LiO2 (Pnnm): theory against experiment

### Volume
| source | value | notes |
|---|---|---|
| a learned potential, on a structure that the potential relaxed and DFT didn't, by a learned potential, on a structure that it relaxed and DFT didn't | 9.09 Å³/atom | calculated |
| measured | 9.61 Å³/atom | diffraction |